Within PET-OMat-S+D3(BJ) (machine-learned potential), half-Heusler RhHfAs is found to have an isotropic shear modulus μ (Hill approximation) of 59.42 GPa, an isotropic Young's modulus in the Voigt–Reuss–Hill (VRH) scheme of 159.2 GPa, a C$_{11}$ of 223.6 GPa, a C$_{12}$ of 136.0 GPa, a C$_{44}$ of 72.86 GPa and a Poisson's ratio from the Hill-averaged bulk and shear moduli of 0.339. ZrYN$_2$ in P4/mmm was studied in PET-OMat-S (machine-learned potential), where its isotropic shear modulus μ (Hill approximation) equals 138.3 GPa, its isotropic Young's modulus in the Voigt–Reuss–Hill (VRH) scheme equals 334.2 GPa, its C$_{11}$ equals 360.4 GPa, its C$_{12}$ equals 122.2 GPa, its C$_{13}$ equals 85.74 GPa and its C$_{33}$ equals 410.6 GPa. Within DFT (PBEsol), In$_2$AgNaTe$_4$ in I$\bar{4}$2m is found to have an isotropic shear modulus μ (Hill approximation) of 8.51 GPa, an isotropic Young's modulus in the Voigt–Reuss–Hill (VRH) scheme of 23.52 GPa, a C$_{11}$ of 39.05 GPa, a C$_{12}$ of 29.84 GPa and a C$_{13}$ of 28.68 GPa. Within SevenNet-0 (machine-learned potential), BaCaY4O8 in F-43m is found to have an isotropic shear modulus μ (Hill approximation) of 33.68 GPa, an isotropic Young's modulus in the Voigt–Reuss–Hill (VRH) scheme of 91.16 GPa, a highest Γ-point phonon frequency of the simulation cell of 565.3 1/cm, an energy of mixing ΔE$_{mix}$ (reference states: BaY$_2$O$_4$ and CaY$_2$O$_4$, both in space group Fd$\bar{3}$m) of 10.39 meV per atom, a Poisson's ratio from the Hill-averaged bulk and shear moduli of 0.353 and a longitudinal wave velocity of the polycrystalline aggregate of 5.714 km s⁻¹. Within PET-MAD-S 1.6 (machine-learned potential), Ru3RhPt in P3m1 is found to have an isotropic shear modulus μ (Hill approximation) of 122.2 GPa, an isotropic Young's modulus in the Voigt–Reuss–Hill (VRH) scheme of 318.6 GPa, a C$_{11}$ of 451.6 GPa, a C$_{12}$ of 189.4 GPa, a C$_{13}$ of 166.2 GPa and a C$_{33}$ of 486.9 GPa. Within DFT (PBEsol), InGa3N2As2 in P3m1 is found to have an isotropic shear modulus μ (Hill approximation) of 38.09 GPa, an isotropic Young's modulus in the Voigt–Reuss–Hill (VRH) scheme of 99.85 GPa, a C$_{11}$ of 137.6 GPa, a C$_{12}$ of 53.34 GPa, a C$_{13}$ of 55.72 GPa and a C$_{33}$ of 196.2 GPa. Within PET-OMAD-S (machine-learned potential), Zn$_2$CaBaGe$_2$ in P$\bar{3}$m1 is found to have an isotropic shear modulus μ (Hill approximation) of 34.97 GPa, an isotropic Young's modulus in the Voigt–Reuss–Hill (VRH) scheme of 83.86 GPa, a C$_{11}$ of 124.4 GPa, a C$_{12}$ of 22.19 GPa, a C$_{13}$ of 29.02 GPa and a C$_{33}$ of 47.59 GPa. LaMg$_5$Ba$_4$ in P4/mmm was studied in SevenNet-0 (machine-learned potential), where its isotropic shear modulus μ (Hill approximation) equals 7.73 GPa, its isotropic Young's modulus in the Voigt–Reuss–Hill (VRH) scheme equals 20.40 GPa, its C$_{11}$ equals 21.67 GPa, its C$_{12}$ equals 15.22 GPa, its C$_{13}$ equals 17.84 GPa and its C$_{33}$ equals 27.17 GPa. Within DFT-LDA, Sn$_2$Cd$_2$PSb$_3$ in C2 is found to have an isotropic shear modulus μ (Hill approximation) of 23.07 GPa, an isotropic Young's modulus in the Voigt–Reuss–Hill (VRH) scheme of 60.05 GPa and a Poisson's ratio from the Hill-averaged bulk and shear moduli of 0.301. MgZn3S3Te in Pm was studied in DFT (PBEsol), where its isotropic shear modulus μ (Hill approximation) equals 25.27 GPa, its isotropic Young's modulus in the Voigt–Reuss–Hill (VRH) scheme equals 66.98 GPa and its Poisson's ratio from the Hill-averaged bulk and shear moduli equals 0.325. Within PET-OMAD-S (machine-learned potential), Ag$_4$ScY in P4/mmm is found to have an isotropic shear modulus μ (Hill approximation) of 35.93 GPa, an isotropic Young's modulus in the Voigt–Reuss–Hill (VRH) scheme of 95.19 GPa, a C$_{11}$ of 109.4 GPa, a C$_{12}$ of 88.11 GPa, a C$_{13}$ of 66.99 GPa and a C$_{33}$ of 153.0 GPa. IrK$_2$O$_4$ in C2/m was studied in SevenNet-0 (machine-learned potential), where its isotropic shear modulus μ (Hill approximation) equals 23.53 GPa, its isotropic Young's modulus in the Voigt–Reuss–Hill (VRH) scheme equals 60.59 GPa, its Poisson's ratio from the Hill-averaged bulk and shear moduli equals 0.287, its longitudinal wave velocity of the polycrystalline aggregate equals 3.897 km s⁻¹, its polycrystalline shear wave velocity equals 2.129 km s⁻¹ and its Debye temperature Θ$_D$ from the average sound velocity equals 284.9 K. GaTe in R-3m was studied in HSE06+D3(BJ) (remark: doubtful: differences from other cells or methods may come from unequal k-meshes, smearings or other settings), where its isotropic shear modulus μ (Hill approximation) equals 21.42 GPa and its isotropic Young's modulus in the Voigt–Reuss–Hill (VRH) scheme equals 52.47 GPa. Within hybrid DFT (HSE06), Mg4SeSTe2 in I-4 is found to have an isotropic shear modulus μ (Hill approximation) of 16.19 GPa, an isotropic Young's modulus in the Voigt–Reuss–Hill (VRH) scheme of 43.37 GPa, an energy of mixing ΔE$_{mix}$ (reference states: Mg$_2$SeTe and Mg$_2$STe, both in space group I$\bar{4}$2d) of 1.052 meV per atom, a Poisson's ratio from the Hill-averaged bulk and shear moduli of 0.340, a longitudinal wave velocity of the polycrystalline aggregate of 4.455 km s⁻¹ and a polycrystalline shear wave velocity of 2.195 km s⁻¹. In4PAsBi2 in Amm2 was studied in optPBE-vdW, where its isotropic shear modulus μ (Hill approximation) equals 15.15 GPa, its isotropic Young's modulus in the Voigt–Reuss–Hill (VRH) scheme equals 40.09 GPa, its highest Γ-point phonon frequency of the simulation cell equals 244.6 1/cm, its Poisson's ratio from the Hill-averaged bulk and shear moduli equals 0.323, its longitudinal wave velocity of the polycrystalline aggregate equals 3.113 km s⁻¹ and its polycrystalline shear wave velocity equals 1.592 km s⁻¹. Rh$_3$CoMg$_4$Si$_2$ in Amm2 was studied in MACE-MPA-0 (machine-learned potential), where its isotropic shear modulus μ (Hill approximation) equals 38.80 GPa, its isotropic Young's modulus in the Voigt–Reuss–Hill (VRH) scheme equals 103.9 GPa, its highest Γ-point phonon frequency of the simulation cell equals 377.2 1/cm, its energy of mixing ΔE$_{mix}$ (reference states: Mg$_2$Co$_2$Si and Mg$_2$Rh$_2$Si, both in space group P4/mbm) equals 0.113 meV per atom, its Poisson's ratio from the Hill-averaged bulk and shear moduli equals 0.339 and its longitudinal wave velocity of the polycrystalline aggregate equals 5.357 km s⁻¹. RhIr$_9$Nb$_2$ in P4/mmm was studied in PET-OMat-S (machine-learned potential), where its isotropic shear modulus μ (Hill approximation) equals 188.9 GPa, its isotropic Young's modulus in the Voigt–Reuss–Hill (VRH) scheme equals 470.1 GPa, its C$_{11}$ equals 490.6 GPa, its C$_{12}$ equals 212.9 GPa, its C$_{13}$ equals 212.8 GPa and its C$_{33}$ equals 498.2 GPa. Within MEAM (force field), CoFe$_3$Mn in Cm is found to have an isotropic shear modulus μ (Hill approximation) of 70.92 GPa, an isotropic Young's modulus in the Voigt–Reuss–Hill (VRH) scheme of 187.8 GPa, a Poisson's ratio from the Hill-averaged bulk and shear moduli of 0.324, a longitudinal wave velocity of the polycrystalline aggregate of 5.826 km s⁻¹, a polycrystalline shear wave velocity of 2.971 km s⁻¹ and a Debye temperature Θ$_D$ from the average sound velocity of 437.4 K. AgNa$_2$AsS$_4$ in I$\bar{4}$ was studied in DFT (PBEsol), where its isotropic shear modulus μ (Hill approximation) equals 10.33 GPa, its isotropic Young's modulus in the Voigt–Reuss–Hill (VRH) scheme equals 27.93 GPa, its C$_{11}$ equals 58.22 GPa, its C$_{12}$ equals 30.04 GPa and its C$_{13}$ equals 23.57 GPa. FeTi$_2$ in I4/mmm was studied in MACE-MPA-0 (machine-learned potential), where its isotropic shear modulus μ (Hill approximation) equals 52.65 GPa, its isotropic Young's modulus in the Voigt–Reuss–Hill (VRH) scheme equals 141.1 GPa, its C$_{11}$ equals 238.5 GPa, its C$_{12}$ equals 84.30 GPa, its C$_{13}$ equals 101.9 GPa and its C$_{33}$ equals 271.4 GPa. Within MEAM (force field), CoFe$_5$Mn$_3$ in Imm2 is found to have an isotropic shear modulus μ (Hill approximation) of 69.29 GPa, an isotropic Young's modulus in the Voigt–Reuss–Hill (VRH) scheme of 181.8 GPa, a highest Γ-point phonon frequency of the simulation cell of 271.8 1/cm, a Poisson's ratio from the Hill-averaged bulk and shear moduli of 0.312, a longitudinal wave velocity of the polycrystalline aggregate of 5.684 km s⁻¹ and a polycrystalline shear wave velocity of 2.970 km s⁻¹. cupric oxide in Fm$\bar{3}$m was studied in SevenNet-l3i5 (machine-learned potential), where its isotropic shear modulus μ (Hill approximation) equals 36.07 GPa, its isotropic Young's modulus in the Voigt–Reuss–Hill (VRH) scheme equals 101.1 GPa, its C$_{11}$ equals 190.9 GPa, its C$_{12}$ equals 162.4 GPa, its C$_{44}$ equals 65.88 GPa and its Poisson's ratio from the Hill-averaged bulk and shear moduli equals 0.402. In experiments on CuO (C2/c), the shear modulus is 47 GPa (polycrystal, measured elastic data extrapolated to full density), the Young's modulus is 125 GPa (polycrystal, measured elastic data extrapolated to full density) and the Poisson's ratio is 0.31 (polycrystal, measured elastic data extrapolated to full density). Within SevenNet-l3i5 (machine-learned potential), Mg$_2$Ge$_2$P$_3$Sb in C2 is found to have an isotropic shear modulus μ (Hill approximation) of 20.31 GPa, an isotropic Young's modulus in the Voigt–Reuss–Hill (VRH) scheme of 54.34 GPa, a highest Γ-point phonon frequency of the simulation cell of 349.1 1/cm, a Poisson's ratio from the Hill-averaged bulk and shear moduli of 0.337, a longitudinal wave velocity of the polycrystalline aggregate of 4.913 km s⁻¹ and a polycrystalline shear wave velocity of 2.434 km s⁻¹. ZnAuCsTe$_2$ in Cmme was studied in PET-OMat-S (machine-learned potential), where its isotropic shear modulus μ (Hill approximation) equals 6.67 GPa, its isotropic Young's modulus in the Voigt–Reuss–Hill (VRH) scheme equals 17.49 GPa and its Poisson's ratio from the Hill-averaged bulk and shear moduli equals 0.310. Within Stillinger-Weber (force field), Hg2Zn8S2Te7Se in C2 is found to have an isotropic shear modulus μ (Hill approximation) of 22.84 GPa, an isotropic Young's modulus in the Voigt–Reuss–Hill (VRH) scheme of 61.08 GPa, a highest Γ-point phonon frequency of the simulation cell of 406.2 1/cm, an energy of mixing ΔE$_{mix}$ (reference states: HgZn$_4$SSe$_4$ and HgZn$_4$STe$_4$, both in space group I$\bar{4}$m2) of 4.106 meV per atom, a Poisson's ratio from the Hill-averaged bulk and shear moduli of 0.337 and a longitudinal wave velocity of the polycrystalline aggregate of 3.920 km s⁻¹. Within DFT (PBEsol), HgTi$_2$Br$_4$ in C2/m is found to have an isotropic shear modulus μ (Hill approximation) of 9.68 GPa, an isotropic Young's modulus in the Voigt–Reuss–Hill (VRH) scheme of 23.83 GPa, a Poisson's ratio from the Hill-averaged bulk and shear moduli of 0.232, a longitudinal wave velocity of the polycrystalline aggregate of 2.302 km s⁻¹ and a polycrystalline shear wave velocity of 1.360 km s⁻¹. Cs2PtSSe in Imm2 was studied in DFT (PBEsol), where its isotropic shear modulus μ (Hill approximation) equals 14.99 GPa, its isotropic Young's modulus in the Voigt–Reuss–Hill (VRH) scheme equals 39.08 GPa and its Poisson's ratio from the Hill-averaged bulk and shear moduli equals 0.304. RuYSi in P4/nmm was studied in PET-OMAD-S (machine-learned potential), where its isotropic shear modulus μ (Hill approximation) equals 53.37 GPa, its isotropic Young's modulus in the Voigt–Reuss–Hill (VRH) scheme equals 136.4 GPa, its C$_{11}$ equals 185.8 GPa, its C$_{12}$ equals 74.58 GPa, its C$_{13}$ equals 68.41 GPa and its C$_{33}$ equals 138.8 GPa. Within MACE-MPA-0 (machine-learned potential), MnScGe in Pnma (remark: not the ground state) is found to have an isotropic shear modulus μ (Hill approximation) of 53.67 GPa, an isotropic Young's modulus in the Voigt–Reuss–Hill (VRH) scheme of 133.8 GPa, a highest Γ-point phonon frequency of the simulation cell of 230.8 1/cm, a Poisson's ratio from the Hill-averaged bulk and shear moduli of 0.247, a longitudinal wave velocity of the polycrystalline aggregate of 5.290 km s⁻¹ and a polycrystalline shear wave velocity of 3.068 km s⁻¹. In$_3$Te$_2$SeS in P$\bar{1}$ was studied in PET-OMat-S (machine-learned potential), where its isotropic shear modulus μ (Hill approximation) equals 18.06 GPa, its isotropic Young's modulus in the Voigt–Reuss–Hill (VRH) scheme equals 45.63 GPa, its highest Γ-point phonon frequency of the simulation cell equals 207.1 1/cm, its Poisson's ratio from the Hill-averaged bulk and shear moduli equals 0.264, its longitudinal wave velocity of the polycrystalline aggregate equals 3.081 km s⁻¹ and its polycrystalline shear wave velocity equals 1.746 km s⁻¹. LaKSSe in R3m was studied in PET-MAD-S 1.6 (machine-learned potential), where its isotropic shear modulus μ (Hill approximation) equals 22.27 GPa, its isotropic Young's modulus in the Voigt–Reuss–Hill (VRH) scheme equals 55.45 GPa, its C$_{11}$ equals 75.38 GPa, its C$_{12}$ equals 23.82 GPa, its C$_{13}$ equals 20.95 GPa and its C$_{33}$ equals 50.41 GPa. antiperovskite SnSr$_3$O was studied in MACE-MPA-0 (machine-learned potential), where its isotropic shear modulus μ (Hill approximation) equals 36.87 GPa, its isotropic Young's modulus in the Voigt–Reuss–Hill (VRH) scheme equals 87.47 GPa, its Poisson's ratio from the Hill-averaged bulk and shear moduli equals 0.186, its longitudinal wave velocity of the polycrystalline aggregate equals 4.461 km s⁻¹, its polycrystalline shear wave velocity equals 2.771 km s⁻¹ and its Debye temperature Θ$_D$ from the average sound velocity equals 301.3 K.